r²SCAN run on TiTc2Al (space group Fm-3m, cubic) finished: ΔH_f = -0.41 eV/atom
r2SCAN+rVV10 run on InGeSe (space group R-3m) finished: ΔH_f = -0.43 eV/atom
r²SCAN run on TlAgHfTe3 (space group Cmc2_1, orthorhombic) finished: ΔH_f = -0.60 eV/atom
r2SCAN+D4 run on HgWO4 (space group C2/c, monoclinic) finished: ΔH_f = -1.73 eV/atom [experiment: formation enthalpy -937 kJ/mol (298 K)]
GGA-PBEsol run on MgHf3S6 (space group C2/m, monoclinic) finished: ΔH_f = -1.58 eV/atom
r2SCAN+rVV10 run on Cs2ZrI6 (space group P-3m1) finished: ΔH_f = -1.45 eV/atom
r2SCAN+rVV10 run on Li3Ca2Cl7 (space group P-1, triclinic) finished: ΔH_f = -2.42 eV/atom
r²SCAN run on Y2NbN3 (space group Immm, orthorhombic) finished: ΔH_f = -1.64 eV/atom
r²SCAN run on Na3Ir(NO2)6 (space group R-3m, rhombohedral) finished: ΔH_f = -0.75 eV/atom
r²SCAN run on CsRbSeO3 (space group P-3m1, trigonal) finished: ΔH_f = -1.60 eV/atom
r²SCAN run on monoclinic NbTe2 (space group C2/m, monoclinic) finished: ΔH_f = -0.54 eV/atom
r²SCAN run on Au3TlBi2 (space group P-6m2, hexagonal) finished: ΔH_f = 0.12 eV/atom
vdW-DF3-opt2 run on LuSe2S (space group Cmcm, orthorhombic) finished: ΔH_f = -1.28 eV/atom
HSE06 run on Ca2WO5 (space group P21/c) finished: ΔH_f = -2.74 eV/atom
r2SCAN+rVV10 run on sofiite (Zn2(SeO3)Cl2) finished: ΔH_f = -1.31 eV/atom
r²SCAN run on BaHoNi2O6 (space group P4/mmm, tetragonal) finished: ΔH_f = -2.09 eV/atom
r²SCAN run on MgRh2Ge (space group Fm-3m, cubic) finished: ΔH_f = -0.64 eV/atom
r²SCAN run on Hg4SiO4 (space group I4_1/a, tetragonal) finished: ΔH_f = -1.17 eV/atom
HSE06 run on Li2GeTe3 (space group Imm2, orthorhombic) finished: ΔH_f = -0.60 eV/atom
r²SCAN run on beta′-AgZn (space group Pm-3m) finished: ΔH_f = -0.03 eV/atom [experiment: formation enthalpy -13 kJ/mol]
r²SCAN run on BaRu2B2 (space group I4/mmm) finished: ΔH_f = -0.36 eV/atom
r2SCAN+rVV10 run on NaCu3Se2 (space group C2/m, monoclinic) finished: ΔH_f = -0.43 eV/atom
r²SCAN run on ThIn (space group Pbcm, orthorhombic) finished: ΔH_f = -0.36 eV/atom
r2SCAN+rVV10 run on SrNiGe2 (space group Cmcm) finished: ΔH_f = -0.57 eV/atom
r2SCAN+rVV10 run on Cs2Ag3BH4 (space group R3m) finished: ΔH_f = -0.18 eV/atom
r²SCAN run on XA-type Fe2CoSi finished: ΔH_f = -0.32 eV/atom
r2SCAN+D4 run on SbOBr (space group Pnma) finished: ΔH_f = -1.10 eV/atom
r2SCAN+rVV10 run on Ga4SiS4 (space group I-4, tetragonal) finished: ΔH_f = -0.65 eV/atom
r²SCAN run on BaZnTiO4 (space group Cc, monoclinic) finished: ΔH_f = -2.83 eV/atom
r2SCAN+rVV10 run on NbO2Br (space group P4/nmm, tetragonal) finished: ΔH_f = -2.21 eV/atom
r2SCAN+rVV10 run on Ca4BiSe2Br (space group Cmmm) finished: ΔH_f = -1.85 eV/atom
r²SCAN run on YNbO4 (space group I41/amd) finished: ΔH_f = -3.34 eV/atom